First-principles data

The (101) face of tetragonal ScSnTe (scandium tin telluride) in P4/nmm, No. 129 (11.1 Å thick) was studied in DFT-LDA, where its theoretical Eg equals 0.00 eV.
Within r²SCAN, orthorhombic intermetallic SrIrIn2 in Cmcm, No. 63 is found to have an a-axis lattice constant of 4.375 Å, a b of 11.07 Å, a c-axis length of 8.011 Å, a mass density of 8.719 g/cc, an average nearest-neighbor distance ⟨dNN⟩ of 2.856 Å and a min. internuclear distance of 2.780 Å. When SrIrIn2 (Cmcm) is measured, a = 4.348, b = 11.026, c = 7.986 Å (powder, X-ray diffraction, on the paper's own axes).